Sn2Si (space group Imm2) by r2SCAN -> calculated E$_g$^dir 0.265 eV
Ba$_3$Sn$_2$ (space group P4$_3$2$_1$2, #96) by mBJ (remark: doubtful: the k-points may have missed a band edge, or a crossing of bands) -> electron band mass 1.05 m₀
paramelaconite (Cu$_4$O$_3$), (001)-plane biaxial strain: +3.6% by LDA -> V/N 11.8 Å³/atom; vs measured: unstrained Cu4O3 (I41/amd): volume = 12.09 Å³/atom (diffraction)
HgZn$_5$Te$_6$ (space group Cm, #8) by PBEsol -> V/N 28.9 Å³/atom
HfZrTi$_2$Se$_8$, 2D form by PBEsol -> a 3.602 Å, b-axis length 12.48 Å, average nearest-neighbour interatomic distance 2.573 Å, vertical distance between the top and bottom atoms 3.187 Å
α-quartz GeO2 (space group P3221) by PW91 -> V/N 14.0 Å³/atom; vs measured: volume = 13.54 Å³/atom (298 K, diffraction)
MgZn$_4$S$_5$ (space group R3m, #160), (0001)-plane biaxial strain: +1.5% by r2SCAN (remark: without LO-TO splitting) -> highest-frequency Γ mode without LO–TO splitting 391 1/cm
Bi3AlSc2 (space group P-6m2) by LDA -> DOS within ~0.2 eV of E$_F$ 0.383 states/eV per atom
TlNaCl$_2$ (space group R-3m, #166) by PBE -> calculated E$_g$ 3.25 eV
WS$_2$, 2D form, keeping the WSe$_2$ lattice by HSEsol -> calculated E$_g$ 1.27 eV
KLiTe (space group P4/nmm, #129), (001) in-plane biaxial strain of +3%, no out-of-plane cell relaxation by PBEsol -> electron band mass 0.24 m₀
open-framework Si (Si24) (space group Cmcm, #63), (001)-plane biaxial strain: -2.25% by PET-OMat-S (machine-learned potential) -> V/N 21.3 Å³/atom; vs measured: unstrained Si (Fd-3m): volume = 20.02 Å³/atom (298 K, diffraction)
tetragonal perovskite BaTiO$_3$ by PBE -> calculated E$_g$ 1.89 eV; vs measured: band gap = 3.1 eV (bulk)
TiSi (space group Cmmm, #65) by LDA -> V/N 13.8 Å³/atom
Sc$_6$Y$_2$CN (space group Fm-3m, #225) by PET-OMat-S (machine-learned potential) -> lowest optical-branch frequency at the BZ center (negative for an imaginary mode) 68.10 1/cm
Mn$_3$IrO (space group P-4m2, #115) by PBE -> ΔH$_f$ -0.48 eV per atom